delafossite CuInO2 (R-3m), -1.6% biaxial strain in the (11-20) plane by PBEsol+D3 -> calculated minimum direct band gap 0.736 eV
La3AgGeS7 (P63), -1% biaxial strain in the (0001) plane by r2SCAN -> calculated minimum direct band gap 2.382 eV [observed: unstrained La3AgGeS7 (hexagonal, P63): band gap 2.5 eV]
ordered PbZr0.5Ti0.5O3 (R3m, #160), +1% biaxial strain in the (0001) plane by LDA -> calculated minimum direct band gap 2.625 eV
ordered W0.5Mo0.5STe, nanosheet, +1.2% biaxial strain in its plane by HSE06@PBE -> calculated minimum direct band gap 1.543 eV
cristobalite-like boron phosphate, -0.5% uniaxial strain along [110] by HSE06 -> calculated minimum direct band gap 9.395 eV
GeSiO4 (P321) by MS2 -> calculated minimum direct band gap 4.369 eV
GaAlSb2 (R3m), +1.2% biaxial strain in the (0001) plane by HSE06@PBE -> calculated minimum direct band gap 0.568 eV
Ga2AlN3 (I-4m2), +4.5% shear strain between [100] and [001] by PBEsol -> calculated minimum direct band gap 2.262 eV [observed: Ga2AlN3 (alloy, P63mc): band gap 4.09 eV (film, photoluminescence peak)]
Mg2CdZnTe4 (Pm) by SCAN -> calculated minimum direct band gap 1.661 eV
CaPbO3 (I4/mcm) by PBEsol -> calculated minimum direct band gap 0.263 eV
cubic lanthanum aluminum oxide, +2% uniaxial strain along [001] by GW (G0W0 from PBE) -> calculated minimum direct band gap 4.707 eV [observed: unstrained LaAlO3 (perovskite, R-3c): band gap 5.6 eV]
ordered LiCl0.5Br0.5 (P3m1, #156) by B3LYP -> calculated minimum direct band gap 6.801 eV
MgZn2O3 (P3m1, #156), at 8 GPa by rev-vdW-DF2 -> calculated minimum direct band gap 1.341 eV [observed: MgZn2O3 (alloy, P63mc): band gap 3.99 eV (film, optical transmission)]
ordered Mg0.5Zn0.5Se (R3m, #160), +3% uniaxial strain along [0001] by HSE06@PBE -> calculated minimum direct band gap 2.522 eV
CuAu-I ordered InGaAs2 (P-4m2) by HSE06 -> calculated minimum direct band gap 0.761 eV [observed: Ga0.5In0.5As (alloy, F-43m): band gap 0.72 eV (polycrystal, 300 K, direct, n = 5e16 to 2.5e18 cm-3, photoconductivity)]
strontium nitride iodide (R-3m, #166) by PBE+D3(BJ) -> calculated minimum direct band gap 1.911 eV